DFT results

Measurements on ZnS (cubic, F-43m) find a thermal conductivity of 27 W/(m K) (single crystal, undoped). zinc-blende ZnS [F-43m] (+3% shear strain between [110] and [001]) was studied in PBEsol, where its softest optical mode frequency at q = 0 (negative if unstable) equals 276.7 cm⁻¹, its lattice thermal conductivity at 300 K, averaged over x, y and z equals 39.18 W/m-K and its average κ_L at 300 K (isotopically pure) equals 44.95 W/m-K.
When Cd0.5Zn0.5S0.5Se0.5 (wurtzite, P63mc) is measured, the band gap is 2.43 eV (film, 300 K, optical transmission). rhombohedral CdZnSSe [R3m, #160] was studied in GLLB-SC, where its computed smallest valence-to-conduction band gap at the same k-point equals 2.191 eV.
Experimentally, unstrained MgAgSb (I-4c2) has a volume of 22.27 Å³/atom (diffraction). Within CHGNet 0.3.0 (machine-learned potential), β-MgAgSb [P4/nmm] (+1.5% biaxial strain in the (100) plane) is found to have a volume per atom of 23 Å3/atom.
Experimentally, PbSe0.5Te0.5 (alloy, Fm-3m) has a band gap of 0.3 eV (300 K, optical gap). Within SCAN0, orthorhombic ordered PbSe0.5Te0.5 [Pmc21, #26] is found to have a computed smallest valence-to-conduction band gap at the same k-point of 2.309 eV.
Within optB88-vdW, CsLiGeF6 [P312] (-1.5% biaxial strain in the (0001) plane) is found to have a volume per atom of 16 Å3/atom.
Within MN15, tetragonal LiCd2AlSe4 [I-42m, #121] is found to have a volume per atom of 26 Å3/atom.
ZrSi2O6 [C2/m] was studied in OFR2, where its enthalpy of formation equals -2.9 eV atom⁻¹.
cubic NbV4W [F-43m, #216] was studied in PBEsol, where its average DOS within approximately ±0.2 eV of the Fermi level equals 0.516 states/eV per atom, its Voigt–Reuss–Hill shear modulus equals 83.41 GPa, its polycrystalline Young's modulus (Hill) equals 222.8 GPa, its elastic stiffness c11 equals 334.3 GPa, its elastic stiffness c12 equals 171.8 GPa and its elastic stiffness c44 equals 84.90 GPa.
Within r2SCAN+D3(BJ), monoclinic La2Pt2IBr [C2/m, #12] is found to have a computed bandgap energy of 1.4 eV.
Within r2SCAN, MAX-phase Zr2InN (-0.75% biaxial strain in the (0001) plane) is found to have a volume per atom of 17 Å3/atom.
cubic BaPt4In [F-43m, #216] was studied in PBEsol, where its volume per atom equals 19 Å3/atom.
cubic MgTe [F-43m, #216] was studied in r2SCAN, where its lattice thermal conductivity at 300 K, averaged over x, y and z equals 18.70 W/m-K and its average κ_L at 300 K (isotopically pure) equals 19.83 W/m-K.
triclinic RbSeO4 [P-1, #2] was studied in r2SCAN (remark: doubtful: it relaxed to a cell whose proportions differ from the given one's by over 8%), where its volume per atom equals 18 Å3/atom.
monoclinic Sb2PS2 [C2/m, #12] was studied in MS0 (remark: doubtful: it includes the strain energy of another functional's geometry), where its enthalpy of formation equals -0.1 eV atom⁻¹.
Within evGW0@r2SCAN, trigonal MgZn3Se3Te [P3m1, #156] is found to have a computed bandgap energy of 2.0 eV.
C15 ZrCr2 was studied in HSE06, where its computed bandgap energy equals 0.0 eV.